First-principles data

| formula | space group | system | experiment | theory | remark | result |
|---|---|---|---|---|---|---|
| RuAgPt$_2$ | P3m1 | - | - | r²SCAN | - | atomic volume 15.3 Å^3/atom |
| TaO | Pm-3m | - | - | PET-OMAD-S (machine-learned potential) | without LO-TO splitting | highest optical phonon frequency at Γ 546 1/cm |
| antifluorite Rb2Te | Fm-3m | - | - | PBEsol+D3 | doubtful | m$_h$* (harmonic average over directions) 2.086 m_0 |
| Mo$_3$W | Fm-3m | - | - | PBEsol | - | atomic volume 15.4 Å^3/atom |
| BaLi$_5$ | P6/mmm | - | - | PBE | - | elastic constant C$_{33}$ 17.37 GPa; elastic constant C$_{44}$ 5.04 GPa; Poisson's ratio (Voigt–Reuss–Hill average) 0.306; longitudinal wave speed c$_L$ in a polycrystal 3.321 km s⁻¹; transverse sound velocity v$_t$ of the polycrystalline aggregate 1.756 km s⁻¹; elastic-constant Debye temperature T$_D$ 191.9 K |
| fcc Ir | Fm-3m | +1.5% biaxial strain in the (001) plane | unstrained Ir (Fm-3m): resistivity 5.26 μΩ cm (300 K, electrical conductivity) | r²SCAN | - | room-temperature resistivity 5.3 μΩ cm |
| NbMoCSi | P3m1 | - | - | MACE-MPA-0 (machine-learned potential) | - | incompressibility 212 GPa |
| NaCl-type SrS | - | +3.6% biaxial strain in the (001) plane | unstrained SrS (NaCl type, Fm-3m): smallest direct gap 4.83 eV (single crystal, 2 K, direct gap at X point) | GLLB-SC | - | computed E$_g$^dir 5.409 eV |
| KZnAs | P6$_3$/mmc | +0.5% uniaxial strain along [0001] | - | PBEsol | - | lowest zone-center optical phonon frequency (negative if imaginary) 44.24 1/cm; average κ$_L$ at 300 K 3.085 W m-1 K-1; phonon thermal conductivity perpendicular to the c-axis at 300 K 4.086 W m-1 K-1; c-axis component of the lattice thermal conductivity tensor at 300 K 1.082 W m-1 K-1; mean κ$_{lat}$ of the monoisotopic crystal at T = 300 K 3.122 W m-1 K-1 |
| B1 YN | - | - | - | PET-OMAD-S (machine-learned potential) | - | Hill shear modulus 121.2 GPa; Young's modulus (Voigt–Reuss–Hill average) 289.1 GPa; elastic constant C$_{11}$ 329.0 GPa; elastic constant C$_{12}$ 70.61 GPa; elastic constant C$_{44}$ 116.2 GPa; Poisson's ratio (Voigt–Reuss–Hill average) 0.193 |
| HgAl$_2$Te$_4$ | I-4 | - | - | PET-MAD-S 1.6 (machine-learned potential) | - | atomic volume 32.9 Å^3/atom |
| NaCl-type MgTe | - | - | MgTe (P63mc): volume 33.00 Å³/atom (diffraction) | r2SCAN+D3(BJ) | - | atomic volume 25.7 Å^3/atom |
| ZnAl2Se4 | I-4 | - | volume 23.58 Å³/atom (diffraction) | PBEsol | - | atomic volume 23.6 Å^3/atom |
| Hf2CuAl | Fm-3m | - | - | PBEsol | - | formation energy -0.19 eV per atom |
| β-CoAl | - | -1.5% biaxial strain in the (001) plane, other dimensions held | - | rVV10 | - | density of states N(E) averaged over approximately E$_F$ ± 0.2 eV 0.416 states/eV per atom; average Fermi velocity 2.876 10⁵ m/s; orientationally averaged unscreened plasma frequency 4.010 eV; ab-plane unscreened plasma frequency 3.953 eV; ω$_p$ ∥ c 4.123 eV; ρ × λ (directional average) 16.92 10⁻¹⁶ Ω m² |
| rock-salt YS | Fm-3m | - | shear modulus 48.88 GPa (NaCl type, polycrystal), Young's modulus 125.5 GPa (single crystal, isotropic average of ultrasonic single-crystal elastic constants), C11 250 GPa, C12 20 GPa, C44 30 GPa | PET-OMAD-S (machine-learned potential) | - | Hill shear modulus 40.73 GPa; Young's modulus (Voigt–Reuss–Hill average) 107.1 GPa; elastic constant C$_{11}$ 244.8 GPa; elastic constant C$_{12}$ 21.95 GPa; elastic constant C$_{44}$ 17.50 GPa; highest zone-center phonon frequency of the computed cell 301.4 1/cm |
| ScInN$_2$ | P4/mmm | - | - | PBEsol | - | lowest zone-center optical phonon frequency (negative if imaginary) 151.0 1/cm |
| 2H-CuInO$_2$ | P6$_3$/mmc | - | - | r²SCAN | - | a-axis lattice constant 3.312 angstrom; cell parameter along the c axis 11.59 angstrom; calculated density 6.348 g cm⁻³; mean NN distance 1.923 angstrom |
| C | Fd-3m | at 12 GPa | C (diamond, Fd-3m) at ambient pressure: highest zone-centre phonon 1332 cm⁻¹ (single crystal, T2g, Raman) | PBE | without LO-TO splitting | highest optical phonon frequency at Γ 1328 1/cm |
| B$_2$NP | Pmc2$_1$ | - | - | PET-OMat-S (machine-learned potential) | - | elastic-constant Debye temperature T$_D$ 1297 K |
| LaRu2Si2 | I4/mmm | - | - | LAK | - | atomic volume 18.3 Å^3/atom |
| WTiCSi | Pmm2 | - | - | PBEsol | - | formation energy -0.20 eV per atom |
| fluorite-type PtIn$_2$ | - | - | volume 21.37 Å³/atom (diffraction) | r²SCAN | - | atomic volume 21.9 Å^3/atom |
| Al$_2$PSb | P-4m2 | - | - | PBEsol | - | atomic volume 24.6 Å^3/atom |
| B$_2$NAs | P-4m2 | +3% uniaxial strain along [110] | - | PBE | - | atomic volume 9.9 Å^3/atom |
| VSe | P6$_3$/mmc | on the lattice of NiSe | - | PBEsol | - | mean NN distance 2.463 angstrom; mean distance between the vanadium site and the 8 closest atoms 2.485 angstrom |
| Ta2Co | I4/mcm | - | - | r²SCAN | - | ρλ figure of merit for c-axis transport 12.65 10⁻¹⁶ Ω m² |
| rock-salt BaTe | Fm-3m | +1.5% uniaxial strain along [001], other dimensions held | - | GW (G0W0@PBE) | - | computed band-gap energy 2.51 eV |
| Ru$_3$Al | Immm | - | - | PBEsol | - | incompressibility 272 GPa |
| Hf$_3$ZrC$_4$ | Pm-3m | - | - | LDA | - | density of states N(E) averaged over approximately E$_F$ ± 0.4 eV 0.148 states/eV per atom |
| Heusler ScPd2In | Fm-3m | - | - | PET-OMAD-S (machine-learned potential) | - | longitudinal wave speed c$_L$ in a polycrystal 4.398 km s⁻¹; transverse sound velocity v$_t$ of the polycrystalline aggregate 2.039 km s⁻¹; elastic-constant Debye temperature T$_D$ 265.8 K |
| TaCoNiAl | P4mm | - | - | r²SCAN | - | incompressibility 210 GPa |